Calculated properties

Crystal  Symmetry  System  measured  Theory  Mean atomic volume [Å^3/atom]
β-sodium bisulfate  -  -  -  DFT-PBE  12.5
Rh6PbGe  P-6m2  +1.2% isotropic strain within the (0001) plane  -  DFT-PBE  15.5
3R-tantalum disulfide  -  -  TaS2 (Fmm2): volume = 35.06 Å³/atom (diffraction)  DFT (LDA)  18.0
MgCdZn2O4  Pmm2  -2% biaxial strain in the (100) plane  -  MACE-MPA-0 (machine-learned potential)  13.1
Pb2Si2CGe3  Cmm2  -  -  PET-MAD-S 1.6 (machine-learned potential)  22.8
LiHgSn  P63/mmc  -  -  DFT-PBE  23.3
rock-salt titanium nitride  Fm-3m  -  volume = 9.51 Å³/atom (diffraction)  DFT-PBEsol  9.3
ordered Sc0.6Al0.4N  R-3m  -4.5% isotropic strain within the (0001) plane  -  DFT-PBEsol  9.3
fcc silver  -  -  volume = 17.05 Å³/atom (293 K, diffraction)  PET-OMAD-S (machine-learned potential)  16.6
ordered InP0.5As0.5  P-4m2  -  -  DFT-PBEsol  26.8
Heusler MnFe2Si  -  -  volume = 10.92 Å³/atom (diffraction)  DFT (LDA)  10.2
Li2IrFeO4  R-3m  P = 6 GPa  -  MACE-MPA-0 (machine-learned potential)  9.4
In3Ga3Al2N8  P3m1  -  -  DFT-PBE  13.0
La2YLuO6  P3m1  -0.75% isotropic strain within the (0001) plane  -  MACE-MPA-0 (machine-learned potential)  14.9
cubic lead titanate  Pm-3m  optimization started from an orthorhombic Pmmm cell  PbTiO3 (P4mm): volume = 12.66 Å³/atom (90 K, diffraction)  PBE+rVV10L  12.3
Fe2Pt2Co3  I4/mmm  -  -  DFT-PBE  12.7
Ge5SiN8  R-3m  -2.4% biaxial strain in the (0001) plane  -  DFT-PBEsol  9.3
ordered Ge0.25Si0.75  P-6m2  -  -  DFT-PBEsol  20.7
aluminum tantalate  Cmmm  -  AlTaO4 (C2/m): volume = 11.73 Å³/atom (diffraction)  DFT-PBE  10.5
hexagonal Ge2Bi2Te5  -  -0.5% isotropic strain within the (0001) plane  -  DFT (LDA)  29.0
BAl5N6  R3  -  -  SevenNet-l3i5 (machine-learned potential)  9.8
In2Ga2P3Sb  Amm2  -  -  PET-OMat-S (machine-learned potential)  25.8
ClF3  Cmc21  -  ClF3 (P21/c): volume = 16.09 Å³/atom (diffraction)  PBEsol+D3(BJ)  15.1
Zn3In2S6  P3m1  +3.6% biaxial strain in the (0001) plane  unstrained Zn3In2S6 (P3m1): volume = 22.29 Å³/atom (diffraction)  PBE+D3  22.2